According to MACE-MPA-0 (machine-learned potential), cubic GaSb (+3% uniaxial strain along [110]) has a lowest zone-centre optic mode frequency (negative when imaginary) of 193.6 1/cm. According to PBEsol, AgCu4NiSn2 (Amm2) (+1% biaxial strain in the (100) plane) has a DOS near EF (about ±0.2 eV) of 0.391 states/eV per atom and an average of the two in-plane principal stresses (tension taken as positive) of 1.466 GPa. At the HSE06@PBE level, SrPbPI (Pmm2) shows a calculated Eg (direct) of 1.702 eV. At the WC level, alpha-Fe shows a net magnetic moment μ of 2.08 μB per atom. In experiments on it, the saturation moment per atom is 2.2 μB (bcc). According to SevenNet-0 (machine-learned potential), Sn3Ge3Si2 (P3m1) (remark: without LO-TO splitting) has a maximum zone-center phonon frequency (no LO-TO splitting) of 387 1/cm. According to SevenNet-l3i5 (machine-learned potential), Ba2AlTaO6 (P4/mmm) has a C44 of 112.0 GPa, a Poisson's ratio νH in the Hill approximation of 0.233, a longitudinal sound velocity vl (polycrystalline) of 6.221 km/s, a speed of sound (shear waves, polycrystal) of 3.670 km/s and a θD^el of 511.0 K. At the PBE level, NiBrI (R3m) (+1.5% biaxial strain in the (0001) plane) shows a highest spin moment of any atom of 1.259 μB. At the PBE level, Ga4HfO8 (C2/m) shows a calculated Eg (direct) of 2.560 eV. According to rigid-ion Morse (force field), Ca2ZnO3 (Immm) (remark: without LO-TO splitting) has a maximum zone-center phonon frequency (no LO-TO splitting) of 556 1/cm. According to EAM (force field), CoAu2Ag (C2/m) has a lowest zone-centre optic mode frequency (negative when imaginary) of 76.06 1/cm. At the TPSS level, AlP (F-43m) (on the lattice of AlAs) shows a Poisson's ratio νH in the Hill approximation of 0.157, a longitudinal sound velocity vl (polycrystalline) of 7.308 km/s, a speed of sound (shear waves, polycrystal) of 4.663 km/s and a θD^el of 534.6 K. Measurements on unstrained AlP (F-43m) find a Debye temperature of 687 K (300 K). According to PBE, ZrTiN2 (P-6m2) has a DOS near EF (about ±0.2 eV) of 0.289 states/eV per atom, an average electron speed at the Fermi level of 4.084 10⁵ m/s, a polarization-averaged intraband plasma energy of 4.307 eV, an intraband plasma energy for polarisation parallel to the basal plane of 3.364 eV, a c-axis Drude plasma frequency of 5.746 eV and a direction-averaged resistivity scaling figure of merit (ρ0λ) of 14.36 10⁻¹⁶ Ω m². According to PBE, TaNb3W4Mo4 (Cm) (-3% uniaxial strain along [100]) has a lattice parameter a of 8.839 Å, a lattice parameter b of 6.469 Å, a lattice parameter c of 7.239 Å, a mass density of 13.30 g/cm3, a mean NN distance of 2.736 Å and a d_min(Ta–first shell) of 2.738 Å. At the PBEsol level, MnMoN2 (P-6m2) shows a DOS near EF (about ±0.4 eV) of 0.470 states/eV per atom and a highest spin moment of any atom of 2.006 μB. At the PBEsol level, BaAl2SnO6 (P4/mmm) (at 8 GPa) shows a lattice parameter a of 3.746 Å, a lattice parameter c of 7.288 Å, a mass density of 6.593 g/cm3, a mean NN distance of 1.983 Å, a d_min(Sn–first shell) of 2.463 Å and a largest Sn–ligand distance in the first coordination shell of 2.649 Å. At the PBEsol level, Hg3P2 (Pn-3m) shows a cell volume per atom of 24.4 Å³ per atom. At the PBE level, hexagonal close-packed Zr (+1.12% shear strain between [0001] and [1-100]) shows a lowest zone-centre optic mode frequency (negative when imaginary) of 76.45 1/cm. According to PBE, Ba2LaTaO6 (R-3) (+1.5% biaxial strain in the (0001) plane) (remark: without LO-TO splitting) has a maximum zone-center phonon frequency (no LO-TO splitting) of 732 1/cm. According to PBEsol, orthorhombic AgAlO2 (-1.2% biaxial strain in the (010) plane) has a cell volume per atom of 12.4 Å³ per atom. In experiments on unstrained AgAlO2 (Pna21), the volume is 12.73 Å³/atom (diffraction). According to PBEsol, NaMgF3 (Pnma) (+3% uniaxial strain along [100]) has a largest Na–ligand distance in the first coordination shell of 2.698 Å and an average lateral strain of -0.782 %. According to r2SCAN, ZrTiGe2Si2 (C2) (+3% biaxial strain in the (001) plane, other dimensions held) has a mean NN distance of 2.664 Å, a d_min(Si–first shell) of 2.651 Å and a largest Si–ligand distance in the first coordination shell of 3.432 Å. According to PET-OMat-S (machine-learned potential), Mg2MnFeO6 (P4/mmm) (remark: without LO-TO splitting) has a maximum zone-center phonon frequency (no LO-TO splitting) of 715 1/cm. At the mBJ level, SnSi2S6 (C2) shows a me* of 0.67 m₀. According to PBE, W2MoN3 (P3m1) (-1% biaxial strain in the (0001) plane) has a lattice parameter a of 2.901 Å, a lattice parameter c of 19.31 Å, a mass density of 11.93 g/cm3, a mean NN distance of 2.002 Å, a d_min(Mo–first shell) of 1.986 Å and a largest Mo–ligand distance in the first coordination shell of 2.057 Å.